Simulation summary

Task: estimate the PET-MAD-S 1.6 (machine-learned potential) result for Ir3Rh3Al8 (space group Pm).
Answer: compression modulus 163 GPa

Q: What does MACE-MPA-0 (machine-learned potential) give for MnCo5Ga4 (space group P4/mmm)?
A: The compression modulus is 172 GPa.

Q: What does PET-MAD-S 1.6 (machine-learned potential) give for Ca2Pd2Sn3Ge (space group Cm)?
A: The compression modulus is 64 GPa.

Q: What does DFT (PBEsol) give for CsCl-type neptunium monoarsenide?
A: The compression modulus is 106 GPa.
In experiments on NpAs (Fm-3m), the bulk modulus is 75.3 GPa (295 K, High-pressure X-ray diffraction).

Q: What does MACE-MPA-0 (machine-learned potential) give for MgBeSn2As4 (space group I-4)?
A: The compression modulus is 59 GPa.

Task: estimate the DFT (PBEsol) result for Gd2ZrO5 (space group Cmcm).
Answer: compression modulus 144 GPa

Q: What does PET-OMAD-S (machine-learned potential) give for Sc6SiSe3S2 (space group C2/m)?
A: The compression modulus is 87 GPa.

Q: What does MACE-MPA-0+D3(BJ) (machine-learned potential) give for WMo2Se6 (space group Cm)?
A: The compression modulus is 59 GPa.

Task: estimate the DFT (PBEsol) result for RbGaF3 (space group P-1).
Answer: compression modulus 19 GPa

Q: What does MACE-MPA-0 (machine-learned potential) give for Ta2IrRu5Si4 (space group I4/mmm)?
A: The compression modulus is 285 GPa.

Q: What does DFT (PBEsol) give for V3Cr2Ru (space group P4/mmm)?
A: The compression modulus is 256 GPa.

Q: What does PET-OMAD-S (machine-learned potential) give for MgCu2SnTe4 (space group P-42m)?
A: The compression modulus is 46 GPa.

Q: What does MACE-MPA-0 (machine-learned potential) give for Sc4CuAg3O8 (space group R-3m)?
A: The compression modulus is 119 GPa.

Task: estimate the PET-OMAD-S (machine-learned potential) result for ordered InP0.5As0.5 (space group Pca21).
Answer: compression modulus 57 GPa

Task: estimate the DFT (PBEsol) result for Ca3Ga2O6 (space group I4/mmm).
Answer: compression modulus 135 GPa

Task: estimate the DFT (PBEsol) result for TiIrCoGe (space group I-4m2).
Answer: compression modulus 235 GPa

Q: What does PET-OMat-S (machine-learned potential) give for ordered LaP0.5As0.5 (space group R-3m)?
A: The compression modulus is 67 GPa.

Q: What does vdW-DF-cx give for KLiNb2O6 (space group R3) (remark: doubtful: the cell is unstable against strain in DFT)?
A: The compression modulus is 95 GPa.

Task: estimate the PET-MAD-S 1.6 (machine-learned potential) result for CaYAuSn (space group F-43m).
Answer: compression modulus 61 GPa

Q: What does DFT (PBEsol) give for half-Heusler TiNiGe (space group F-43m)?
A: The compression modulus is 161 GPa.

Q: What does PET-MAD-S 1.6 (machine-learned potential) give for FrRbK2BrCl3 (space group Pm)?
A: The compression modulus is 15 GPa.

Q: What does EAM (force field) give for Ag8Al (space group I4/mmm)?
A: The compression modulus is 100 GPa.

Q: What does MACE-MPA-0 (machine-learned potential) give for CrIr3 (space group Pm-3m)?
A: The compression modulus is 343 GPa.

Task: estimate the DFT-LDA result for Fe6AlGaSi4 (space group P6/mmm).
Answer: compression modulus 193 GPa

Q: What does MACE-MPA-0 (machine-learned potential) give for RhPt4 (space group I4/m)?
A: The compression modulus is 247 GPa.

Q: What does r2SCAN meta-GGA give for Mg3HgTe3Se (space group R3m)?
A: The compression modulus is 39 GPa.

Q: What does r2SCAN meta-GGA give for NbRuCoAg (space group Pmmm)?
A: The compression modulus is 192 GPa.

Task: estimate the PET-OMat-S (machine-learned potential) result for IrCu (space group P4/nmm).
Answer: compression modulus 209 GPa

Task: estimate the PET-OMat-S (machine-learned potential) result for Sc2TiMnSi2 (space group P-4m2).
Answer: compression modulus 102 GPa

Q: What does HSE06 hybrid DFT give for TaMo3W2Al2 (space group I4mm)?
A: The compression modulus is 239 GPa.

Task: estimate the EAM (force field) result for Co2PtNi (space group I4/mmm).
Answer: compression modulus 196 GPa

Task: estimate the DFT (PBEsol) result for VTa2NbC4 (space group R-3m).
Answer: compression modulus 328 GPa